Computed values

Within revTPSS, Fe2(SeO3)3 in P63/m (remark: in its own antiferromagnetic order) is found to have a magnetic moment of 0.00 Bohr magnetons per atom.

Within BEEF-vdW, cubic perovskite potassium nickel trifluoride is found to have a K0 of 68 GPa. Experimentally, it has a bulk modulus of 85 GPa (from the measured elastic constants of Rousseau et al. 1974).

Within PBE0, beta-triniobium octabromide is found to have a volume per atom of 29.0 Å3/atom. In the lab, Nb3Br8 (R-3m) shows a volume of 25.64 Å³/atom (diffraction).

Cs2SnP2Se6 in P21/c was studied in r²SCAN+D4, where its calculated band-gap energy equals 2.25 eV. Experimentally, it has a band gap of 2.06 eV (monoclinic).

Within DFT (r2SCAN), double perovskite cesium sodium iron chloride in No. 225 is found to have a volume per atom of 27.8 Å3/atom. Measurements on it find a volume of 27.64 Å³/atom (300 K, diffraction).

ilmenite nickel(II) titanate was studied in PBE+D3 (remark: D3 may have made this false; the highest of several in any direction), where its νLO(Γ) equals 690 1/cm.

Within hybrid DFT (HSE06), Ba₄B₁₁O₂₀F in No. 36 is found to have a unit-cell edge length a of 18.868 Å, a lattice constant b of 10.768 Å and a lattice parameter c of 8.672 Å. In experiments on it, a = 18.811, b = 10.715, c = 8.603 Å (296 K, diffraction, on the paper's own axes).

OsCa₃LiO₆ in No. 167 was studied in vdW-DF3-opt2, where its calculated direct gap Eg^dir equals 0.71 eV.

C15 Co₂Nb in No. 227 was studied in DFT (r2SCAN), where its magnetic moment equals 1.11 Bohr magnetons per atom.

Within DFT (PBE), corundum-type V2O3 in R-3c (remark: in its own antiferromagnetic order) is found to have a magnetic moment of 0.00 Bohr magnetons per atom.

europium hexaboride (EuB₆) in No. 221 was studied in PBE+D3, where its volume per atom equals 10.0 Å3/atom. Experiment gives it a volume of 10.51 Å³/atom (diffraction).

Within PBE0, rock-salt RbF in Fm-3m is found to have a K0 of 27 GPa. In experiments on it, the bulk modulus is 26.65 GPa (rock salt, 295 K, isothermal, from single-crystal constants, ultrasonic pulse).

Within LAK, orthorhombic SiSe2 in Ibam is found to have a heat of formation of -0.47 eV atom⁻¹. Experimentally, it has a formation enthalpy of -180 kJ/mol (298 K, thermochemical tables).

Within DFT (PBEsol), HgCr2S4 in Fd-3m is found to have a magnetic moment of 0.85 Bohr magnetons per atom. Experiment gives it a saturation moment per atom of 0.764 μB (spinel).

Within LAK, BIBO (BiBO) is found to have an elastic stiffness c33 of 132 GPa, an elastic stiffness c44 of 16.6 GPa and an elastic stiffness c66 of 74.2 GPa.

Within SCAN, cesium bismuth bromide (Cs₃Bi₂Br₉) in No. 164 is found to have a volume per atom of 39.0 Å3/atom. When it is measured, the volume is 38.79 Å³/atom (diffraction).